Calculated properties

Task: estimate the r2SCAN meta-GGA result for SiC in P-4m2 (under biaxial strain of -1% in the (001) plane).
Answer: volume 10 Å³ per atom
As measured, unstrained SiC (R3m) has a volume of 10.34 Å³/atom (diffraction).